Q: What does HSEsol give for Ta₂ReS₄Se₂ (P3m1, no. 156)?
A: The computed band gap is 0.0 eV.

Q: What does GGA-PBEsol give for AlInGa₂PSb₃ (P1, no. 1) (P1 order with 83% unlike pairs)?
A: The crystal density is 5.047 g/cc, the mean nearest-neighbour (NN) spacing is 2.539 Å, the lattice parameter a is 8.577 Å, the lattice parameter b is 8.592 Å and the c is 11.32 Å.

Q: What does r²SCAN+D3(BJ) give for C₃₀H₁₅IN₉ (P1, no. 1) (at 1 GPa) (remark: doubtful: the cell isn't fully relaxed)?
A: The net magnetic moment μ is 0.0 μ_B/atom.

Q: What does SCAN give for intermetallic HfPdNiGa (F4̄3m, no. 216)?
A: The average DOS within approximately ±0.2 eV of the Fermi level is 0.603 states/eV per atom and the ⟨vF⟩ is 4.211 10⁵ m/s.

Task: estimate the GGA-PBEsol result for hexagonal BaTiSe₃ (-2% uniaxial strain along [0001]).
Answer: strain energy Es 2.905 meV/atom and uniaxial tensile stress (negative in compression) -1.874 GPa

Task: estimate the GGA-PBEsol result for SrLa₂Te₂F₄ (I4/mmm, no. 139).
Answer: electron band mass 0.44 m₀

Task: estimate the SOGGA result for intermetallic PdNi₅ (C2/m, no. 12) (spins alternating (010) planes) (remark: doubtful: it includes the strain energy of another functional's geometry).
Answer: energy with respect to the ferromagnetically initialized state 53.69 meV per Ni atom

Q: What does GGA-PBEsol give for intermetallic RhMgIn₃ (Pm3̄m, no. 221)?
A: The average DOS within approximately ±0.2 eV of the Fermi level is 0.475 states/eV per atom, the arithmetic mean of the Voigt and Reuss shear moduli is 15.48 GPa, the polycrystalline Young's modulus (Hill) is 42.69 GPa, the c11 is 151.2 GPa, the c12 is 12.71 GPa and the c44 is 1.45 GPa.

Task: estimate the LDA result for intermetallic MgSc₂Fe (P4/mmm, no. 123) (+1% biaxial strain in the (001) plane) (remark: doubtful).
Answer: ⟨vF⟩ 3.282 10⁵ m/s

Task: estimate the r²SCAN result for intermetallic TaNb₂W₄Ru (R3̄m, no. 166).
Answer: average DOS within approximately ±0.2 eV of the Fermi level 0.529 states/eV per atom, arithmetic mean of the Voigt and Reuss shear moduli 114.8 GPa, polycrystalline Young's modulus (Hill) 300.9 GPa, c11 408.4 GPa, c12 185.3 GPa and c13 191.6 GPa

Q: What does mBEEF give for intermetallic YbCo₂Ga₂ (I4/mmm, no. 139) (-1% biaxial strain in the (001) plane)?
A: The V/N is 16 Å³ per atom.

Q: What does r²SCAN+rVV10 give for intermetallic IrCo₆Ag₅ (Cmmm, no. 65)?
A: The net magnetic moment μ is 1.1 μ_B/atom.

Task: estimate the PET-OMat-S (machine-learned potential) result for intermetallic CoAgAl₂ (Fm3̄m, no. 225).
Answer: formation energy -0.2 eV per atom

Q: What does PET-OMat-S (machine-learned potential) give for tantalum hafnium vanadium carbide (Ta₂HfVC₃) (Cm, no. 8)?
A: The incompressibility is 218 GPa.

Q: What does HSE give for ZnAl₂O₄ spinel?
A: The optical absorption threshold at 10 per micron is 6.292 eV, the reflectivity at 589 nm is 7.686 %, the n at 589 nm is 1.767, the absorption index k at 589 nm is 0.000, the n at 193 nm is 2.010 and the absorption index k at 193 nm is 0.158.
Measurements on it find a refractive index of 1.805 (at 589 nm).

Task: estimate the GW (G₀W₀@HSE06) result for Ti2SnSSe5 (P3m1) (on the lattice of Hf2SnSSe5).
Answer: computed lowest direct band-gap energy E_dir 1.156 eV

Q: What does GGA-PBEsol give for Be3CdS4 (P-43m)?
A: The arithmetic mean of the Voigt and Reuss shear moduli is 40.91 GPa, the polycrystalline Young's modulus (Hill) is 105.8 GPa, the c11 is 126.2 GPa, the c12 is 65.26 GPa and the c44 is 49.86 GPa.

Q: What does DD-RSH-CAM give for B4P3As (I-42m) (-1% uniaxial strain along [001])?
A: The computed lowest direct band-gap energy E_dir is 1.874 eV.

Task: estimate the r²SCAN result for intermetallic Ca₃LaPd₄ (P4/mmm, no. 123).
Answer: formation energy -0.7 eV per atom

Q: What does GGA-PBEsol give for Ga2BPAs2 (Imm2)?
A: The formation energy is -0.1 eV per atom.

Q: What does LDA give for intermetallic NbAg₂ (P6/mmm, no. 191) (+2.25% shear strain between [0001] and [1-100])?
A: The average DOS within approximately ±0.2 eV of the Fermi level is 0.308 states/eV per atom, the ⟨vF⟩ is 5.146 10⁵ m/s, the strain energy Es is 1.117 meV/atom and the stress in shear is 0.990 GPa.

Task: estimate the LDA result for lithium sulfide (LiS) (Fm3̄m, no. 225).
Answer: computed band gap 0.0 eV

Q: What does HISS+SOC give for Hf2WAl2Ga (C2/m)?
A: The average DOS within approximately ±0.2 eV of the Fermi level is 0.417 states/eV per atom.

Q: What does mTASK give for InSbS₃Se (P1, no. 1) (remark: doubtful)?
A: The electron band mass is 1.81 m₀.

Task: estimate the GGA-PBEsol result for cesium selenide (Cs₂Se₅) (C2/m, no. 12).
Answer: incompressibility 16 GPa

Q: What does r²SCAN+D3(BJ) give for HfSbO₄ (C2/m, no. 12)?
A: The V/N is 14 Å³ per atom.

Task: estimate the rVV10 result for C6H6Cl6FeO9Ru2 (P-1) (at 1 GPa).
Answer: highest spin magnetic moment among all atomic sites 3.400 Bohr magnetons

Q: What does LDA give for intermetallic Os₂Fe₄GaSn (Amm2, no. 38) (-2.4% biaxial strain in the (010) plane)?
A: The average DOS within approximately ±0.2 eV of the Fermi level is 1.156 states/eV per atom, the spin polarization P close to the Fermi level is -29.71 % and the highest spin magnetic moment among all atomic sites is 1.918 Bohr magnetons.

Q: What does EAM (force field) give for intermetallic Au₃Ag (I4/mmm, no. 139)?
A: The arithmetic mean of the Voigt and Reuss shear moduli is 31.76 GPa, the polycrystalline Young's modulus (Hill) is 89.23 GPa, the c11 is 178.3 GPa, the c12 is 145.6 GPa, the c13 is 144.8 GPa and the c33 is 179.8 GPa.

Q: What does OFR2 give for PdInF6 (P2/c) (remark: doubtful: it includes the strain energy of another functional's geometry)?
A: The formation energy is -1.9 eV per atom.

Q: What does SCAN+rVV10 give for Zn2SnSiP4 (I-4)?
A: The formation energy is -0.3 eV per atom.

Q: What does GGA-PBEsol give for Sc₃As₂Se (P3̄m1, no. 164) (on the lattice of Sc3As2S)?
A: The incompressibility is 109 GPa.